tetragonal BiKOF₂ (space group P4/nmm); r²SCAN; theoretical density: 6.14 g cm⁻³; energy relative to competing phases: 17 meV atom⁻¹; cohesive energy: 3.87 eV atom⁻¹
cubic MgAs (space group Fm-3m); r²SCAN; enthalpy of formation: -0.35 eV atom⁻¹
tetragonal AlCuCl₄ (space group P-42c); r2SCAN+D4; mean atomic volume: 23.8 A^3/atom; vs observed: AlCuCl4 (Pna21): volume = 25.06 Å³/atom (293 K, diffraction)
hexagonal Sc₂YSbTe₂ (space group P6₃/mmc); r2SCAN, from the optical spectrum; plasma frequency of the conduction electrons: 3.15 eV
rhombohedral ordered Cd₀.₅Zn₀.₅GeO₃ (space group R3); HSE; total magnetic moment per atom: 0.00 μB per atom
orthorhombic InHgMg (space group Pmma); r2SCAN, for the best-conducting or the mean polarisation; energy of the lowest-lying plasmon mode for the most conducting or the mean polarization: 10.11 eV
wolframite-type GaTaO4 (space group P2/c), temperature: 300; Boltzmann equation in PET-MAD, on a structure that the potential relaxed and DFT didn't; relative coherence contribution to the lattice thermal conductivity at 300 K (BTE, machine-learned potential): 5 %; relative contribution of four-phonon processes to the scattering of heat-carrying modes at 300 K, from the Boltzmann transport equation with a machine-learned potential: 4 %; κ-weighted median phonon MFP (MLIP, BTE, 300 K): 32.7 nm
NaTi2O2N (space group P-3m1); r²SCAN; total magnetic moment per atom: 0.00 μB per atom